Benchmark for CsSm2CuSe4 (Cmcm)

Volume: calculated: r²SCAN+rVV10 27.87 Å³/atom; r²SCAN 28.48 Å³/atom; GGA-PBE 28.82 Å³/atom | lab: 27.88 Å³/atom (diffraction)